triclinic Ti2SiGeN4O2 (space group P1, #1)
functional: GW (G0W0 from PBE)
calculated band gap: 4.32 eV

wurtzite InP (space group P63mc, #186), (10-10) surface, t_film = 14.4 Å
functional: HSE06@PBE
calculated band gap: 1.60 eV
measured: InP (P63mc): band gap = 1.42 eV (nanostructure, 300 K, photoluminescence)

orthorhombic HgCdS2 (space group Pca21, #29), (100) surface, t_film = 3.6 Å
functional: DFT (LDA)
calculated band gap: 1.44 eV

RbHg2 (space group Imma), (100) surface, 5.3 Å film
functional: DFT-PBEsol
calculated band gap: 0.00 eV

beta-Si3N4, (0001) surface, t_film = 5.8 Å
functional: hybrid DFT (HSE06)
calculated band gap: 3.61 eV
measured: bulk Si3N4 (amorphous): band gap = 5.0 eV (stoichiometric)

tetragonal Bi8Rb3K (space group P-4m2, #115)
functional: DFT-PBEsol
calculated band gap: 0.00 eV

In2PAs (space group P213), (001) surface, 7.4 Å film
functional: hybrid DFT (HSE06)
remark: doubtful: the cells may differ in a second way, such as a distortion that only some of them made, so their differences needn't come from the stated change
calculated band gap: 1.96 eV

half-Heusler ScNiSb (space group F-43m), (110) surface, 8.5 Å film
functional: DFT-PBE
remark: doubtful: the gap is so narrow that the bands may be crossed or inverted
calculated band gap: 0.14 eV
measured: bulk ScNiSb (F-43m): band gap = 0.38 eV (Arrhenius fit of resistivity)

quartz-type GeO2
functional: DFT (r2SCAN)
calculated band gap: 4.10 eV
measured: band gap = 6.6 eV (hexagonal, quartz type)

monoclinic AlNbO4 (space group C2/m), (100) surface, 11.7 Å film
functional: revPBE
calculated band gap: 3.24 eV

rutile HfO2, (100) surface, t_film = 9.7 Å
functional: HSE06@PBE
calculated band gap: 5.98 eV
measured: bulk HfO2 (phase not stated): band gap = 6.0 eV

monoclinic WTeS (space group C2/m, #12), two-dimensional (2D) nanosheet, 2-layer slab
functional: DFT (LDA)
calculated band gap: 0.91 eV

zinc-blende GaP (space group F-43m)
functional: mBJ
calculated band gap: 2.46 eV
measured: band gap = 2.24 eV (sphalerite, 298 K)

CsCl-type RbBr (space group Pm-3m, #221)
functional: PBE0@PBE
calculated band gap: 6.12 eV
measured: RbBr (rocksalt, Fm-3m): band gap = 7.4 eV

rhombohedral AlAgAu (space group R3m, #160)
functional: DFT-PBE
calculated band gap: 0.00 eV

Au9HgSn2 (space group C2), (100) surface, 4.4 Å film
functional: DFT-PBE
calculated band gap: 0.00 eV